Ag2Na2SeTe [P4mm, No. 99] / DFT (LDA) (remark: doubtful: the gap is so narrow that the bands may be crossed or inverted) / computed E_gap: 0.0 eV
CrCsO8Sn3 [Cm, No. 8] / DFT (r2SCAN) / largest atomic spin magnetic moment: 2.910 μB
O8Si3Sn [R3m, No. 160] / vdW-DF-C09 / electron effective mass: 0.88 mₑ
AlIn2N3 [Cmc2_1, No. 36], +1.5% (100) biaxial strain / HSE06@PBE / computed minimum direct band gap: 1.532 eV
CoNi2Pd [C2/m, No. 12] / DFT (r2SCAN) / electronic density of states near the Fermi level (within about 0.2 eV): 1.026 states/eV per atom / average vF: 2.968 10⁵ m/s / electron spin polarization in an energy window around EF: -73.27 % / largest atomic spin magnetic moment: 2.093 μB
cubic O3PbTi / DFT (r2SCAN) (remark: doubtful) / electron effective mass: 0.72 mₑ
MnCd2Al [Fm-3m] / DFT (PBE) / electronic density of states near the Fermi level (within about 0.2 eV): 0.556 states/eV per atom / average vF: 5.006 10⁵ m/s / electron spin polarization in an energy window around EF: -38.53 % / largest atomic spin magnetic moment: 3.592 μB
Ni3Tl2S2 [R-3m], +3% biaxial strain in the (10-10) plane, other dimensions held / DFT (PBEsol) / electronic density of states near the Fermi level (within about 0.2 eV): 0.703 states/eV per atom / ΔE vs. the undeformed cell: 12.95 meV atom⁻¹ / half-trace of the in-plane stress tensor (compression negative): 3.857 GPa
α-Ta5Si3 [I4/mcm] / SCAN (remark: doubtful: it includes the strain energy of another functional's geometry) / formation enthalpy: -0.6 eV/atom [measured: formation enthalpy = -334.7 kJ/mol, or -0.4336 eV/atom (tetragonal, 298 K)]
YZn3C2 [P6/mmm] / WC / electronic density of states near the Fermi level (within about 0.2 eV): 0.411 states/eV per atom
CCo2Te [Pmn2_1, No. 31] / PET-OMat-S (machine-learned potential) (remark: without LO-TO splitting) / highest optical phonon frequency at Γ: 585 cm-1
AsFeMnO6Sr [R3, No. 146] / PET-OMat-S (machine-learned potential) (remark: not the ground state; without LO-TO splitting) / highest optical phonon frequency at Γ: 640 cm-1
PtTi3GeSi3 [Pm] / PET-OMat-S (machine-learned potential) / bulk modulus K: 124 GPa
NbRh [P4/mmm] / MACE-MPA-0 (machine-learned potential) / atomic volume: 16 Å³ per atom [measured: volume = 15.38 Å³/atom (diffraction)]
glaserite K3NaO8S2 / PBE0@PBE / computed E_gap: 8.2 eV
NbSe2, isolated sheet, uniaxial ΔL/L0 = -1.2% along the in-plane direction orthogonal to a shortest lattice vector / DFT (PBEsol) / work function: 5.6 eV
AlGa2In3P6 [P3m1, No. 156] / DFT (PBEsol) / hole conductivity effective mass (directional harmonic mean): 0.243 mₑ
cubic perovskite CaO3Ti / DFT (PBEsol) / arithmetic mean of the Voigt and Reuss shear moduli: 110.8 GPa / VRH Young's modulus: 278.0 GPa / elastic stiffness c11: 365.8 GPa / elastic stiffness c12: 100.4 GPa / elastic stiffness c44: 98.21 GPa [measured: CaO3Ti (perovskite, Pnma): shear modulus = 104 GPa (isotropic aggregate)]
Br2CsF [P4/mmm, No. 123] / GW (G0W0@PBE) / computed minimum direct band gap: 4.298 eV
Al2O5Si [Cmcm, No. 63] / DFT (PBEsol) / calculated density: 3.622 g/cm³ / avg. NN distance rNN: 1.782 Å / length of lattice vector a: 3.551 Å / b-axis lattice constant: 9.206 Å / lattice parameter c: 9.089 Å / closest interatomic contact involving aluminum: 1.815 Å [measured: Al2O5Si (phase not stated): density = 3.145 g/cm³]
Ge3Pb2Si [Cm, No. 8] / rSCAN / computed E_gap: 0.0 eV
Si4Ge3C [P-43m] / DFT (PBE) (remark: doubtful: it includes the strain energy of another functional's geometry) / formation enthalpy: 0.2 eV/atom
Ba2O3 [I41md] / DFT (PBE) / minimum optical phonon frequency ω_min at the Γ point (imaginary modes negative): 43.53 cm-1 / average high-frequency dielectric constant: 3.999 / n_avg (long-wavelength limit, mean over directions): 2.000 / optical birefringence (extraordinary minus ordinary): -0.010
MoO5V [I4mm, No. 107], cell parameters taken from NbMoO5 / revPBE / computed E_gap: 0.0 eV [measured: unstrained MoO5V (P4/n): optical gap = 0.9 eV (direct allowed plot, lower of two edges, photoacoustic spectroscopy)]